Computed values

1. arsenic dioxide [C2/m]: HSE06+D3 calculated Eg (direct) 4.130 eV
2. Al6Se5S [P3m1], under 1.5 GPa pressure: r²SCAN+D3(BJ) calculated Eg (direct) 2.733 eV
3. alpha-TeO2 [P41212], -2% uniaxial strain along [001]: DD-r²SCANH calculated Eg (direct) 4.747 eV; vs experimental value: unstrained TeO2 (alpha-TeO2 (paratellurite), P41212): smallest direct gap = 3.79 eV (powder, diffuse reflectance spectroscopy)
4. beta-cristobalite silicon dioxide [I-42d], (100) biaxial strain, ε = -2.4%: DD-r²SCANH calculated Eg (direct) 10.72 eV; vs experimental value: unstrained SiO2 (P42/mnm): optical gap = 8.75 eV (single crystal, 290 K, optical absorption threshold)
5. Ge6SnSe8 [R-3]: B3PW91 calculated Eg (direct) 1.332 eV
6. theta-Al2O3 [C2/m], +2.4% uniaxial strain along [100]: HSE06 hybrid DFT calculated Eg (direct) 6.765 eV, strain energy Es 3.388 meV per atom, axial stress under uniaxial loading (tensile positive) 5.049 GPa; vs experimental value: unstrained Al2O3 (α (sapphire), R-3c): band gap = 8.8 eV
7. CuAgC4N6 [Amm2], (001) biaxial strain, ε = -1%: OFR2 calculated Eg (direct) 2.500 eV
8. Ba2PdSe [R-3m]: M05 calculated Eg (direct) 1.685 eV
9. Sr2Zn2As3 [C2/m]: N12 (remark: doubtful: the gap is so narrow that the bands may be crossed or inverted) calculated Eg (direct) 0.095 eV
10. Ba2SnGeO6 [P4/mmm], (001) biaxial strain, ε = +2.4%: rSCAN calculated Eg (direct) 0.718 eV
11. magnesium hexafluorotitanate [P-31c], [0001] axis strained uniaxially by +1.5%: r2SCAN meta-GGA calculated Eg (direct) 5.314 eV
12. KLaTi2O6 [P4/mmm]: HSE06 hybrid DFT calculated Eg (direct) 3.542 eV
13. KBa2BiO5 [Immm]: HSE06 hybrid DFT calculated Eg (direct) 3.114 eV
14. NaC9H7O7 [P-1], [001] axis strained uniaxially by -0.5%: HSE06 hybrid DFT calculated Eg (direct) 4.488 eV
15. Mg2OS [Pmmn]: B1WC calculated Eg (direct) 4.343 eV
16. Rb2LiAsF6 [Fm-3m], -3.6% uniaxial strain along [001]: HSE06 hybrid DFT calculated Eg (direct) 6.269 eV, reciprocal of the direction-averaged inverse hole effective mass 2.281 mₑ, strain energy Es 1.400 meV per atom, axial stress under uniaxial loading (tensile positive) -0.928 GPa